Computed values

At the the RPA on formation and cohesion (on PBEsol's orbitals) level, YRh2Al3 (P6/mmm) shows a formation energy by the RPA of -0.90 eV per atom and a cohesive energy by the RPA of 4.98 eV per atom.

When LaSb2 (Cmce) is measured, the formation enthalpy is -276 kJ/mol, or -0.954 eV/atom (300 K, direct-reaction isoperibol calorimetry). At the the RPA on formation and cohesion (on PBEsol's orbitals) level, LaSb2 (C2/m) shows a formation energy by the RPA of -0.95 eV per atom.

According to the RPA on formation and cohesion (on PBEsol's orbitals), Li2Tl (Cmcm) has a formation energy by the RPA of -0.24 eV per atom and a cohesive energy by the RPA of 1.93 eV per atom.

In experiments on RuTe2 (Pa-3), the formation enthalpy is -121.1 kJ/mol (powder, 298.15 K, Knudsen effusion mass spectrometry at 860-1030 K). At the the RPA on formation and cohesion (on PBEsol's orbitals) level, marcasite-type RuTe$_{2}$ shows a formation energy by the RPA of -0.41 eV per atom and a cohesive energy by the RPA of 4.01 eV per atom.